* TlTaO3 (space group Pm-3m): HSE06 calculated minimum vertical gap between the valence and conduction bands 1.45 eV
* HgOS (space group P63): HSEsol calculated minimum vertical gap between the valence and conduction bands 1.23 eV, ρ 7.39 g/cc, energy relative to competing phases 39 meV/atom
* CaZnOS (space group P63mc): r2SCAN calculated minimum vertical gap between the valence and conduction bands 3.39 eV; vs experiment: band gap = 3.7 eV (hexagonal)
* lead(II) oxide (space group I41/a): HSE06 calculated minimum vertical gap between the valence and conduction bands 3.24 eV, ρ 7.32 g/cc, energy relative to competing phases 38 meV/atom; vs experiment: PbO (P4/nmm): smallest direct gap = 2.84 eV (300 K, optical absorption); PbO (phase not stated): density = 9.5 g/cm³ (given as specific gravity)
* Zn3Si8N10 (space group P21/m): HSE06 calculated minimum vertical gap between the valence and conduction bands 2.00 eV
* Cs7In7Al2S16 (space group P1): HSE06 calculated minimum vertical gap between the valence and conduction bands 3.12 eV
* NiGeO3 (space group R-3): HSE06 calculated minimum vertical gap between the valence and conduction bands 4.95 eV, ρ 6.21 g/cc, energy relative to competing phases 25 meV/atom
* Sr2CaAl2As2P2 (space group C2/c): HSE06 calculated minimum vertical gap between the valence and conduction bands 1.95 eV
* Cu2ZnSiTe2S2 (space group C2): r²SCANh calculated minimum vertical gap between the valence and conduction bands 1.77 eV, calculated band gap in the presence of spin-orbit coupling 1.68 eV, ρ 5.12 g/cc, energy relative to competing phases 45 meV/atom
* YTeF (space group P-6m2): r²SCAN+rVV10 calculated minimum vertical gap between the valence and conduction bands 1.06 eV
* Sr2ThGe4O12 (space group P4/nbm): HSE06 calculated minimum vertical gap between the valence and conduction bands 5.23 eV, calculated band gap in the presence of spin-orbit coupling 5.23 eV
* indium phosphide (space group Pnnm): r²SCAN+rVV10 calculated minimum vertical gap between the valence and conduction bands 1.17 eV; vs experiment: InP (F-43m): band gap = 1.34 eV (298 K)
* Bi2UO6 (space group P-3m1): r2SCAN calculated minimum vertical gap between the valence and conduction bands 2.02 eV
* TlCd2InO2(OH)4F2 (space group P1): HSE06+D3 calculated minimum vertical gap between the valence and conduction bands 3.00 eV, calculated band gap in the presence of spin-orbit coupling 2.81 eV, ρ 6.51 g/cc, energy relative to competing phases 11 meV/atom
* USc6C6 (space group R-3): r²SCANh calculated minimum vertical gap between the valence and conduction bands 0.87 eV, ρ 5.06 g/cc, energy relative to competing phases 28 meV/atom
* magnesium tellurite (space group P6322): HSE06 calculated minimum vertical gap between the valence and conduction bands 4.81 eV